Simulation summary

| Compound | Space group | Case | Theory | Remark | Result | expt. |
|---|---|---|---|---|---|---|
| Ni6GaGe | P4/mmm | 2 + 2 superlattice | r2SCAN+rVV10 | doubtful | DOS within ~0.4 eV of EF 0.767 states/eV per atom | - |
| NbSe2 | - | nanosheet, two layers, turned 180°, Se over Se | PBE+D3(BJ) | - | electron work function 5.55 eV | - |
| dhcp Ag | - | - | GGA-PBEsol | - | volume per atom 16.7 Å3/atom | volume 18.04 Å³/atom (diffraction) |
| monoclinic PdNiCo2Si3Ge | Pm | 2 + 2 superlattice | GGA-PBE | - | average distance between Pd and its 10 nearest neighbours 2.612 angstrom; average distance between Ni and its 10 nearest neighbours 2.524 angstrom | - |
| SnGe3TeSe2S | Pm | 1 + 1 superlattice | SCAN | - | directionally averaged hole effective mass (harmonic mean) 0.370 mₑ | - |
| orthorhombic GaInAlSb3 | Pmn2_1 | 2 + 2 superlattice | GGA-PBE | - | D_calc 4.956 g/cm³; mean nearest-neighbor separation 2.723 angstrom; lattice parameter a 4.500 angstrom; b 9.016 angstrom; cell length c 19.05 angstrom; average distance between In and its 4 nearest neighbours 2.843 angstrom | - |
| A15 GaNb3 | Pm-3n | - | GGA-PBE | - | heat of formation -0.19 eV atom⁻¹ | - |
| cubic CdO | Fm-3m | - | PET-OMat-S (machine-learned potential) | - | volume per atom 13.7 Å3/atom | volume 12.94 Å³/atom (diffraction) |
| bct Sn | I4/mmm | - | GGA-PBE | - | ρλ along the c-axis 6.858 10⁻¹⁶ Ω m² | - |
| epsilon-TiH2 | - | - | MACE-MPA-0 (machine-learned potential) | doubtful: it relaxed to a cell whose proportions differ from the given one's by over 8% | volume per atom 7.1 Å3/atom | volume 7.25 Å³/atom (diffraction) |
| alpha-SnS | Pnma | - | rev-vdW-DF2 | - | electron band mass 0.19 mₑ | electron mass 0.45 m_e (density-of-states, approximate) |
| SnS2 | - | nanosheet | r²SCAN | - | CBM depth below vacuum 5.17 eV | - |
| hexagonal WNbSe4 | P-6m2 | - | r²SCAN | - | DOS within ~0.4 eV of EF 0.377 states/eV per atom | - |
| MgCl2 | - | nanosheet, two layers, parallel, Cl over Mg | r2SCAN+D4 | - | CBM depth below vacuum 1.79 eV | - |
| In2AlAs2Sb | Imm2 | - | PET-OMat-S (machine-learned potential) | - | compression modulus 49 GPa | - |
| GaInS2 | - | nanosheet, two layers, parallel, S over a hollow | HSE06@PBE | doubtful | CBM depth below vacuum 3.95 eV | - |
| CrB-type NiB | - | - | GGA-PBEsol | - | volume per atom 7.8 Å3/atom | volume 8.02 Å³/atom (diffraction) |
| trigonal SnMgAg2Y2 | P3m1 | 1 + 1 superlattice | AM05 | - | DOS within ~0.4 eV of EF 0.688 states/eV per atom | - |
| tetragonal Co3Ta | I4/mmm | - | PW91 | - | net spin moment 0.49 μB/atom | - |
| orthorhombic SnSi3 | Pmn2_1 | - | rSCAN | doubtful: it includes the strain energy of another functional's geometry | heat of formation 0.12 eV atom⁻¹ | - |
| ScSbTe3 | - | nanosheet | PBE+D3(BJ) | - | calculated band-gap energy 1.05 eV | - |
| trigonal FeMnPb4Se4Te2 | P3m1 | 1 + 1 superlattice | PET-OMat-S (machine-learned potential) | - | heat of formation -0.32 eV atom⁻¹ | - |
| Pt2NiPdGe4 | Pm | 2 + 2 superlattice | GGA-PBE | - | D_calc 10.94 g/cm³; mean nearest-neighbor separation 2.468 angstrom; lattice parameter a 6.162 angstrom; b 3.653 angstrom; cell length c 11.40 angstrom; cell angle beta (conventional cell) 90.13 deg | - |
| orthorhombic SnSi2CGe2 | Imm2 | - | TPSS | - | DOS within ~0.4 eV of EF 0.203 states/eV per atom | - |